## Ta6WMo5 (Immm)
hybrid DFT (HSE06) results
ΔH_f: -0.19 eV atom⁻¹

## SnSSe (P63mc), +1% biaxial strain in the (0001) plane
r2SCAN+D3(BJ) results
a-axis length: 3.779 Å
D_calc: 5.085 g cm⁻³
nearest-neighbor distance averaged over all atoms: 2.638 Å
shortest center-to-vertex distance in the S coordination polyhedron: 2.611 Å
distance from sulfur to the furthest atom in its first coordination sphere: 2.611 Å

## Ge2Ga2S5 (P-3m1), -1.2% biaxial strain in the (0001) plane
r2SCAN+rVV10 results
average DOS within approximately ±0.2 eV of the Fermi level: 0.117 states/eV per atom
total energy per atom referenced to zero strain: 2.467 meV/atom
mean in-plane stress (negative in compression): -1.823 GPa

## Na2Ta2Se3S (P3m1), +2% biaxial strain in the (0001) plane, other dimensions held
hybrid DFT (HSE06) results
electron effective mass: 0.50 mₑ

## Al2Co7Ni (P3m1), under 20 GPa pressure
DFT (PBEsol) results
theoretical E_gap: 0.00 eV

## CoTi2S4 (C2/m), at 6 GPa
TPSS results
average DOS within approximately ±0.2 eV of the Fermi level: 0.567 states/eV per atom

## CoI3 (C2/m), -1.6% uniaxial strain along [010]
PBEsol+DMFT results
theoretical E_gap: 0.47 eV

## BaCuPSe4 (I-4)
DFT (PBEsol) results
elastic stiffness c13: 26.52 GPa
elastic stiffness c33: 28.09 GPa
elastic stiffness c44: 11.43 GPa
Poisson's ratio (Voigt–Reuss–Hill average): 0.343
longitudinal wave speed c_L in a polycrystal: 3.123 km s⁻¹
polycrystalline transverse sound velocity: 1.527 km s⁻¹

## AgC2N3 (Pnma), -1.2% biaxial strain in the (100) plane
HSE12s results
theoretical E_g (direct): 5.244 eV

## CdPbAs2 (I-42d)
DFT (r2SCAN) results
elastic stiffness c44: 28.85 GPa
Poisson's ratio (Voigt–Reuss–Hill average): 0.313
longitudinal wave speed c_L in a polycrystal: 3.436 km s⁻¹
polycrystalline transverse sound velocity: 1.794 km s⁻¹
θ_D from the mean sound velocity: 192.3 K

## CH6BF4N3 (R3m), under 4 GPa pressure
DFT-LDA results
reciprocal of the direction-averaged inverse hole effective mass: 2.787 mₑ

## Ba7Al3O2 (Cmmm)
DFT (r2SCAN) results
average DOS within approximately ±0.4 eV of the Fermi level: 0.601 states/eV per atom

## TiPt (P4/nmm)
PET-OMat-S (machine-learned potential) results
cell volume per atom: 16.3 Å³ per atom
measured: TiPt (Pm-3m): volume 16.26 Å³/atom (diffraction)

## Ti3W2 (R-3m)
SOGGA11 results
cell volume per atom: 17.0 Å³ per atom

## Mn3PtPdNi7 (Pmmm), under 1.5 GPa pressure
DFT (PBEsol) results
distance from palladium to the furthest atom in its first coordination sphere: 2.643 Å
volumetric strain: -0.659 %

## Ba3Ca2Nb4O15 (P3m1), using the Ba3Sr2Nb4O15 cell parameters
DFT (r2SCAN) results
theoretical E_gap: 3.05 eV

## Sn6N6TeS2 (P-31m)
AM05 results
ΔH_f: 0.21 eV atom⁻¹

## FeCo4Ni8 (C2/m), under 8 GPa pressure
DFT (r2SCAN) results
cell volume per atom: 10.3 Å³ per atom

## PtVGeSi (P4mm)
r2SCAN+rVV10 results
remark: doubtful
mean Fermi velocity ⟨v_F⟩: 3.380 10⁵ m/s

## ZnSc2GeN4 (I-42m)
N12 results
bulk modulus: 156 GPa

## ZrTi2Se6 (C2/m)
rev-vdW-DF2 results
cell volume per atom: 23.5 Å³ per atom

## Au6Mn5 (Immm)
DFT (PBEsol) results
remark: not the ground state
average DOS within approximately ±0.4 eV of the Fermi level: 0.650 states/eV per atom
spin polarisation near the Fermi level: -47.23 %
maximum site-projected spin moment: 3.817 μ_B

## orthorhombic ZnSiN2 (Pna21)
hybrid DFT (HSE06) results
electron effective mass: 0.35 mₑ

## Ba2CoZnO2S2 (P3m1), under biaxial strain of +1.2% in the (0001) plane
DFT (PBEsol) results
cell volume per atom: 20.5 Å³ per atom

## Ca3W2N6 (I4/mmm), under biaxial strain of +2% in the (001) plane
PET-OMat-S (machine-learned potential) results
cell volume per atom: 14.1 Å³ per atom

## In2Al2AsSb3 (Fmm2)
BEEF-vdW results
cell volume per atom: 31.8 Å³ per atom

## LaAgOSe (P4/nmm)
SevenNet-l3i5 (machine-learned potential) results
remark: without LO-TO splitting
top zone-centre optical mode: 425 cm⁻¹

## Co2MnNi6 (C2/m)
MACE-MPA-0 (machine-learned potential) results
remark: without LO-TO splitting
top zone-centre optical mode: 248 cm⁻¹

## Mg2ZrNi4Ge (P4/mmm)
PBEsol+DMFT results
largest persistent d-electron local moment in the paramagnet: 0.070 μ_B
max. instantaneous d moment: 0.965 μ_B
effective mass enhancement: 1.203

## Hf2NbFe4Ge4 (Immm), without spin polarization
DFT (r2SCAN) results
cell volume per atom: 14.3 Å³ per atom

## ScAl4N5 (Immm)
MACE-MPA-0 (machine-learned potential) results
remark: without LO-TO splitting
top zone-centre optical mode: 729 cm⁻¹

## BaSr2Hg4 (Immm)
DFT (PBEsol) results
ΔH_f: -0.56 eV atom⁻¹